Calculated properties

PBEsol run on InSr2NbO6 (P4/mmm) finished: volumetric mass density = 5.821 g/cm^3, ⟨d_NN⟩ = 2.143 Å, cell parameter a = 4.073 Å, lattice constant c = 8.237 Å, mean bond length between the Sr site and its 12 nearest neighbours = 2.901 Å
rev-vdW-DF2 run on HfSn2S2Se4 (P3m1) finished: volumetric mass density = 5.945 g/cm^3, ⟨d_NN⟩ = 2.671 Å, cell parameter a = 3.761 Å, lattice constant c = 18.15 Å, mean bond length between the Hf site and its 6 nearest neighbours = 2.680 Å
PBEsol run on Na2SnO3 (Cmcm) finished: volumetric mass density = 3.966 g/cm^3, ⟨d_NN⟩ = 2.068 Å, cell parameter a = 11.81 Å, cell length b = 6.733 Å, lattice constant c = 4.480 Å, mean bond length between the Sn site and its 4 nearest neighbours = 2.043 Å
r²SCAN run on TlSe (P63/mmc), NiAs-type input structure finished: volumetric mass density = 8.549 g/cm^3, ⟨d_NN⟩ = 3.024 Å, cell parameter a = 4.148 Å, lattice constant c = 7.387 Å, smallest separation between any thallium atom and another atom = 3.024 Å [observed: TlSe (tetragonal, I4/mcm): density 8.15 g/cm³]
PBEsol run on TaV4N5 (P-6m2) finished: volumetric mass density = 8.510 g/cm^3, ⟨d_NN⟩ = 2.072 Å, cell parameter a = 2.768 Å, lattice constant c = 13.37 Å, mean bond length between the V site and its 6 nearest neighbours = 2.061 Å
LDA run on WO3 (Pm-3m), +1.6% biaxial strain in the (110) plane finished: volumetric mass density = 7.084 g/cm^3, out-of-plane strain normal to (110) = -1.245 % [observed: unstrained WO3 (monoclinic, P21/c): density 7.2 g/cm³]
PBEsol run on ZrIrSi (Pnma) finished: volumetric mass density = 10.91 g/cm^3, ⟨d_NN⟩ = 2.555 Å, cell parameter a = 6.524 Å, cell length b = 3.944 Å, lattice constant c = 7.370 Å, mean bond length between the Zr site and its 15 nearest neighbours = 3.026 Å [observed: a = 6.557, b = 3.942, c = 7.413 Å (orthorhombic Co2Si-type, Pnma setting, powder X-ray diffraction, on the paper's own axes)]
PBE run on InSbPAs (Pmm2) finished: volumetric mass density = 5.773 g/cm^3, ⟨d_NN⟩ = 2.673 Å, cell parameter a = 4.114 Å, cell length b = 5.482 Å, lattice constant c = 4.368 Å, mean bond length between the Sb site and its 4 nearest neighbours = 2.731 Å
PBE+D3(BJ) run on ScTaSb2Cl2 (P2/m) finished: volumetric mass density = 6.507 g/cm^3, ⟨d_NN⟩ = 2.635 Å, cell parameter a = 6.498 Å, cell length b = 3.140 Å, lattice constant c = 6.787 Å, interaxial angle β in the conventional cell = 95.12 °
PBEsol run on BaMgHfZrO6 (Pmmm) finished: volumetric mass density = 6.289 g/cm^3, ⟨d_NN⟩ = 2.219 Å, cell parameter a = 4.108 Å, cell length b = 5.819 Å, lattice constant c = 5.824 Å, mean bond length between the Mg site and its 12 nearest neighbours = 2.890 Å
PBE+D3(BJ) run on Al2NP (P-6m2) finished: volumetric mass density = 2.134 g/cm^3, ⟨d_NN⟩ = 2.081 Å, cell parameter a = 3.604 Å, lattice constant c = 6.843 Å, mean bond length between the Al site and its 3 nearest neighbours = 2.081 Å
PBE run on ZrSbS2 (Pmm2) finished: volumetric mass density = 5.089 g/cm^3, ⟨d_NN⟩ = 2.690 Å, cell parameter a = 3.298 Å, cell length b = 3.457 Å
PBEsol run on Hf2Ti2MoN5 (I4mm) finished: volumetric mass density = 9.932 g/cm^3, ⟨d_NN⟩ = 2.136 Å, cell parameter a = 3.074 Å, lattice constant c = 21.89 Å, mean bond length between the Mo site and its 6 nearest neighbours = 2.185 Å
LDA run on NiRu (P4/mmm) finished: volumetric mass density = 11.37 g/cm^3, ⟨d_NN⟩ = 2.545 Å, cell parameter a = 2.545 Å, lattice constant c = 3.601 Å, mean bond length between the Ru site and its 12 nearest neighbours = 2.546 Å
PBEsol run on stishovite (SiO2) (P42/mnm) finished: volumetric mass density = 4.228 g/cm^3, ⟨d_NN⟩ = 1.768 Å, cell parameter a = 4.194 Å, lattice constant c = 2.683 Å, smallest separation between any silicon atom and another atom = 1.768 Å [observed: density 4.285 g/cm³ (stishovite, 296 K, X-ray diffraction), a = 4.179, c = 2.665 Å (stishovite, 298 K, X-ray diffraction)]
r²SCAN run on Cd3Pb3S5Se (P3m1) finished: volumetric mass density = 5.483 g/cm^3, ⟨d_NN⟩ = 2.663 Å, cell parameter a = 4.210 Å, lattice constant c = 23.64 Å, mean bond length between the Pb site and its 4 nearest neighbours = 2.888 Å
PBEsol run on CaCNSb (R3m) finished: volumetric mass density = 3.442 g/cm^3, ⟨d_NN⟩ = 1.746 Å, cell parameter a = 4.231 Å, lattice constant c = 17.53 Å, mean radius of the first coordination shell around the antimony site = 1.977 Å
PBEsol run on Ge5SiN8 (F-43m), -3% isotropic strain within the (001) plane finished: volumetric mass density = 6.396 g/cm^3, ⟨d_NN⟩ = 1.854 Å, distance from nitrogen to the closest atom in its first coordination shell = 1.791 Å, longest N–neighbour distance in the first coordination sphere = 2.044 Å, out-of-plane strain normal to (001) = 2.503 %
PBE run on HGaO2 (Pnnm) finished: volumetric mass density = 5.307 g/cm^3, ⟨d_NN⟩ = 1.415 Å, cell parameter a = 4.312 Å, cell length b = 4.960 Å, lattice constant c = 3.006 Å, smallest separation between any gallium atom and another atom = 2.015 Å [observed: HGaO2 (orthorhombic, Pnma): density 5.23 g/cm³ (298 K)]
PBEsol run on V9Zr (P-6m2) finished: volumetric mass density = 6.460 g/cm^3, ⟨d_NN⟩ = 2.633 Å, cell parameter a = 2.633 Å, lattice constant c = 23.53 Å, mean bond length between the V site and its 12 nearest neighbours = 2.704 Å
rVV10 run on Sn3PtTe8 (P-3m1) finished: volumetric mass density = 7.031 g/cm^3, ⟨d_NN⟩ = 3.001 Å, cell parameter a = 4.276 Å, lattice constant c = 23.45 Å, mean bond length between the Te site and its 3 nearest neighbours = 3.002 Å
r²SCAN run on Cd3Se2Te (P3m1), P3m1 chemical order, 17% hetero-pairs finished: volumetric mass density = 5.567 g/cm^3, ⟨d_NN⟩ = 2.697 Å, cell parameter a = 4.442 Å, lattice constant c = 21.74 Å
PBEsol run on CuPt-ordered GaAlAs2 (R3m) finished: volumetric mass density = 4.497 g/cm^3, ⟨d_NN⟩ = 2.453 Å, cell parameter a = 4.008 Å, lattice constant c = 19.63 Å, mean bond length between the As site and its 4 nearest neighbours = 2.454 Å
PBE+D3(BJ) run on WSSe (R3m) finished: volumetric mass density = 8.832 g/cm^3, ⟨d_NN⟩ = 2.452 Å, cell parameter a = 3.218 Å, lattice constant c = 18.55 Å, mean bond length between the W site and its 6 nearest neighbours = 2.472 Å
PBE+D3(BJ) run on SnMoS3Se (P3m1) finished: volumetric mass density = 5.367 g/cm^3, ⟨d_NN⟩ = 2.528 Å, cell parameter a = 3.373 Å, lattice constant c = 12.24 Å, mean bond length between the Sn site and its 6 nearest neighbours = 2.628 Å
PBEsol run on NiAs-type MgSe finished: volumetric mass density = 4.227 g/cm^3, ⟨d_NN⟩ = 2.728 Å, cell parameter a = 3.829 Å, lattice constant c = 6.390 Å, smallest separation between any magnesium atom and another atom = 2.728 Å [observed: MgSe (rock salt, Fm-3m): density 4.21 g/cm³]
r²SCAN run on Y2O3 (P42/mcm) finished: volumetric mass density = 4.701 g/cm^3, ⟨d_NN⟩ = 2.240 Å, cell parameter a = 5.346 Å, lattice constant c = 5.582 Å, mean bond length between the Y site and its 6 nearest neighbours = 2.294 Å [observed: Y2O3 (cubic, Ia-3): density 5.03 g/cm³ (theoretical density)]
LDA run on PdPt2NiSi2 (R-3m) finished: volumetric mass density = 11.63 g/cm^3, ⟨d_NN⟩ = 2.391 Å, cell parameter a = 3.374 Å, lattice constant c = 26.56 Å, mean bond length between the Pd site and its 8 nearest neighbours = 2.809 Å
PBE run on Na4AuTl3 (P-4m2) finished: volumetric mass density = 7.197 g/cm^3, ⟨d_NN⟩ = 3.188 Å, cell parameter a = 5.099 Å, lattice constant c = 8.004 Å, mean bond length between the Au site and its 8 nearest neighbours = 3.150 Å
r²SCAN run on BaSrHfZrO6 (F-43m), -2% isotropic strain within the (001) plane finished: volumetric mass density = 7.034 g/cm^3, ⟨d_NN⟩ = 2.212 Å, distance from strontium to the closest atom in its first coordination shell = 2.881 Å, longest Sr–neighbour distance in the first coordination sphere = 2.926 Å, out-of-plane strain normal to (001) = 1.035 %
PBEsol run on GaSb finished: volumetric mass density = 5.580 g/cm^3, ⟨d_NN⟩ = 2.645 Å, cell parameter a = 6.108 Å, mean bond length between the Sb site and its 4 nearest neighbours = 2.645 Å [observed: density 5.62 g/cm³ (zincblende), a = 6.12 Å (zincblende, 293 K)]
PBE run on CaH2 (P42/nmc), at 16 GPa finished: volumetric mass density = 2.218 g/cm^3, ⟨d_NN⟩ = 2.170 Å, smallest separation between any calcium atom and another atom = 2.170 Å [observed: CaH2 (Pnma) at ambient pressure: density 1.9 g/cm³ (298 K)]